DFT results

## SrHg<sub>2</sub>Si<sub>2</sub> (Imm2), under biaxial strain of +1.2% in the (001) plane
GGA-PBE results
density of states within about 0.2 eV of the Fermi level: 0.322 states/eV per atom
energy relative to the unstrained cell: 1.803 meV/atom
mean in-plane stress, positive in tension: 0.984 GPa

## Mg<sub>3</sub>MnO<sub>4</sub> (C2/m), -1.5% [001] uniaxial strain
GGA-PBEsol results
volume: 9.6 Å³/atom

## Zr<sub>4</sub>TaNbMo<sub>2</sub>N<sub>8</sub> (Fmm2), under biaxial strain of +3% in the (001) plane
GGA-PBEsol results
lattice constant a: 6.226 Å
lattice constant b: 11.32 Å
lattice constant c: 10.26 Å
density: 8.657 g/cm³
mean distance to the nearest neighbour: 2.215 Å
shortest distance from Nb to its first shell of neighbours: 2.208 Å

## lithium bismuthate (R-3c)
HSE06@PBE results
calculated band gap: 1.70 eV
lab value: LiBiO3 (Pccn): optical gap = 1.63 eV (diffuse reflectance)

## LiRhAl<sub>2</sub> (Fm-3m), +2% biaxial strain parallel to (001), zero out-of-plane strain
GGA-PBEsol results
lowest optical phonon at the zone centre (negative if imaginary): 191.7 cm⁻¹

## SnLaSbTe<sub>4</sub>, 2D slab
PBEsol+SOC results
remark: doubtful
electron affinity: 5.64 eV

## TiCo<sub>2</sub>Ga (P4/mmm), in the unit cell of TiCo<sub>2</sub>Al
GGA-PBEsol results
mean distance to the nearest neighbour: 2.493 Å
mean distance from the Ga site to its 8 nearest neighbours: 2.493 Å

## ReSTe (F-43m), under biaxial strain of +1.5% in the (001) plane
SevenNet-0 (machine-learned potential) results
energy relative to the unstrained cell: 1.501 meV/atom
mean in-plane stress, positive in tension: 0.692 GPa

## SnGe<sub>5</sub>Si<sub>2</sub> (R3m), under biaxial strain of -1.5% in the (0001) plane
GGA-PBE results
strain normal to the (0001) plane: 0.670 %

## YDy<sub>3</sub>Ni<sub>4</sub>Sb<sub>4</sub> (P-43m), 12 GPa
GGA-PBEsol results
volume: 18.6 Å³/atom

## GaAl<sub>2</sub>BN<sub>4</sub> (P3m1)
GGA-PBEsol results
lowest optical phonon at the zone centre (negative if imaginary): 128.5 cm⁻¹

## CuVAsO<sub>6</sub> (Cc)
r2SCAN+rVV10 results
remark: doubtful: it includes the strain energy of another functional's geometry
energy of formation: -1.62 eV/atom

## alpha-BeCl2 (Ibam), +1% biaxial strain in the (100) plane
GW (G0W0@PBE) results
calculated band gap: 9.20 eV

## IrSn2 (Fm-3m)
LDA results
density of states within about 0.2 eV of the Fermi level: 0.432 states/eV per atom
mean Fermi velocity: 7.604 10⁵ m/s
shear modulus (Hill average): 35.91 GPa
Young's modulus (Hill average): 99.09 GPa
elastic constant C11: 190.7 GPa
elastic constant C12: 110.4 GPa

## Ge<sub>2</sub>Au<sub>2</sub>Te<sub>5</sub> (P-3m1), P-3m1 site ordering, fraction of unlike pairs = 0%
rVV10 results
density of states within about 0.4 eV of the Fermi level: 0.539 states/eV per atom

## AuCu3-type LaTl<sub>3</sub>
PET-OMat-S (machine-learned potential) results
energy of formation: -0.38 eV/atom
lab value: formation enthalpy = -43.27 kcal/mol (AuCu3 type, 298 K, DTA)

## hexagonal lanthana (P-3m1)
HSE06@PBE results
calculated band gap: 5.72 eV
lab value: band gap = 5.4 eV

## pilsenite (Bi<sub>4</sub>Te<sub>3</sub>), under biaxial strain of -3% in the (0001) plane
GGA-PBE results
energy relative to the unstrained cell: 12.22 meV/atom
mean in-plane stress, positive in tension: -1.827 GPa

## Pb<sub>2</sub>CGe (Cm)
r²SCAN results
density of states within about 0.2 eV of the Fermi level: 0.145 states/eV per atom

## NaCuSe (P4/nmm), +2% [110] uniaxial strain
LDA results
energy relative to the unstrained cell: 0.787 meV/atom
uniaxial stress, positive in tension: 0.843 GPa

## AlB<sub>5</sub>N<sub>6</sub> (Amm2), 4.5 GPa
GFN1-xTB (tight binding) results
mean electron mass: 0.67 m_e

## Ta<sub>2</sub>Ru<sub>2</sub>CN<sub>3</sub> (P3m1)
GGA-PBE results
density: 11.06 g/cm³
mean distance to the nearest neighbour: 2.044 Å
lattice constant a: 3.130 Å
lattice constant c: 10.93 Å
mean distance from the Ru site to its 6 nearest neighbours: 2.378 Å

## tetradymite-type Sb<sub>2</sub>SeTe<sub>2</sub>
PBE+D3(BJ) results
volume: 29.7 Å³/atom
lab value: volume = 30.32 Å³/atom (302 K, diffraction)

## ZrN (P63/mmc), started as P63mc
MACE-MPA-0 (machine-learned potential) results
energy relative to the NiAs type structure: 0.000 meV/atom

## Ga<sub>6</sub>P<sub>3</sub>As<sub>2</sub>Sb (P1)
PBEsol+D3 results
calculated band gap: 0.46 eV

## Zr<sub>2</sub>TiPtSi<sub>4</sub> (Pm), +2% biaxial strain parallel to (001), zero out-of-plane strain
r²SCAN results
mean distance to the nearest neighbour: 2.547 Å
shortest distance from Pt to its first shell of neighbours: 2.430 Å
longest distance from Pt to its first shell of neighbours: 2.679 Å

## ScAl<sub>3</sub>C<sub>3</sub> (P6<sub>3</sub>/mmc), under biaxial strain of +1.5% in the (0001) plane
r²SCAN results
energy relative to the unstrained cell: 7.295 meV/atom
mean in-plane stress, positive in tension: 6.629 GPa

## MnFe<sub>2</sub>Co (C2/m), -2.4% [100] uniaxial strain
GGA-PBE results
density of states within about 0.2 eV of the Fermi level: 1.006 states/eV per atom
spin polarisation near the Fermi level: 31.53 %
largest spin moment on one atom: 2.388 μB
energy relative to the unstrained cell: 5.577 meV/atom
uniaxial stress, positive in tension: -6.686 GPa

## TiCo (Pm-3m), under biaxial strain of +1.5% in the (001) plane
LDA results
density of states within about 0.2 eV of the Fermi level: 1.305 states/eV per atom
mean Fermi velocity: 3.200 10⁵ m/s
largest spin moment on one atom: 0.001 μB

## Pd<sub>3</sub>Ru (Pm-3m)
SevenNet-l3i5 (machine-learned potential) results
shear modulus (Hill average): 57.96 GPa
Young's modulus (Hill average): 158.2 GPa
elastic constant C11: 247.2 GPa
elastic constant C12: 169.2 GPa
elastic constant C44: 75.61 GPa
Poisson's ratio (Hill average): 0.365

## Zr<sub>4</sub>GeO<sub>10</sub> (R-3m)
SevenNet-l3i5 (machine-learned potential) results
elastic constant C44: 139.9 GPa
Poisson's ratio (Hill average): 0.348
longitudinal speed of sound in a polycrystal: 7.410 km/s
transverse speed of sound in a polycrystal: 3.575 km/s
elastic Debye temperature: 538.0 K

## WMo<sub>3</sub> (Cmmm), -1.5% [010] uniaxial strain
EAM (force field) results
lowest optical phonon at the zone centre (negative if imaginary): 97.07 cm⁻¹